Calculated properties

Q: What does r²SCAN give for B20 PtAl (space group No. 198)?
A: The mean atomic volume is 14.5 Å3/atom.

Task: estimate the PBEsol+D3 result for CsK2Au3Sb2 (space group No. 166).
Answer: mean atomic volume 28.9 Å3/atom

Task: estimate the GGA-PBEsol result for Mn5CoNi (space group No. 160) (+2% biaxial strain in the (0001) plane).
Answer: mean atomic volume 10.6 Å3/atom

Q: What does MACE-MPA-0 (machine-learned potential) give for IrAuCd2In2 (space group P4/mmm)?
A: The mean atomic volume is 23.3 Å3/atom.

Task: estimate the HSE result for zinc tungsten oxide (space group No. 13) (+1% biaxial strain in the (010) plane).
Answer: mean atomic volume 11.2 Å3/atom
When unstrained ZnWO4 (P2/c) is measured, the volume is 11.07 Å³/atom (293 K, diffraction).

Task: estimate the r²SCAN result for Cs3K3As2 (space group No. 166).
Answer: mean atomic volume 51.7 Å3/atom

Task: estimate the HSE result for Li2Ge4O9 (space group No. 29).
Answer: mean atomic volume 11.5 Å3/atom
In the lab, it shows a volume of 11.36 Å³/atom (90 K, diffraction).

Task: estimate the r²SCAN result for VTiTaC3 (space group No. 44).
Answer: mean atomic volume 10.1 Å3/atom

Task: estimate the GGA-PBEsol result for cubic K3ScF6 (space group No. 225).
Answer: mean atomic volume 17.8 Å3/atom

Q: What does MACE-MPA-0 (machine-learned potential) give for PdSiS (space group No. 29)?
A: The mean atomic volume is 16.8 Å3/atom.

Q: What does r²SCAN give for WSb4 (space group No. 15)?
A: The mean atomic volume is 27.0 Å3/atom.

Task: estimate the GGA-PBEsol result for Mg4HfTiO8 (space group No. 2).
Answer: mean atomic volume 12.1 Å3/atom

Q: What does GGA-PBEsol give for La2MnIr2 (space group No. 12)?
A: The mean atomic volume is 21.1 Å3/atom.

Q: What does r²SCAN give for La3NbO7 (space group Cmcm) (+1.6% uniaxial strain along [010])?
A: The mean atomic volume is 15.1 Å3/atom.
As measured, unstrained La3NbO7 (Cmcm) has a volume of 15.01 Å³/atom (diffraction).

Q: What does rVV10 give for C18H14O2Se2 (space group No. 2)?
A: The mean atomic volume is 10.6 Å3/atom.

Task: estimate the GGA-PBEsol result for YSc2Ga2N5 (space group No. 139).
Answer: mean atomic volume 11.4 Å3/atom